Simulation summary

At the HSE06 level, Sn$_2$Ge$_5$Te$_2$I$_{10}$ (P$\bar{3}$m1, No. 164) shows a calculated minimum direct band gap of 0.82 eV. At the HSE06 level, Ge(SeO$_3$)$_2$ (P2$_1$/c, No. 14) shows a calculated minimum direct band gap of 5.86 eV. Measurements on it find a band gap of 5.27 eV (powder, optical diffuse reflectance).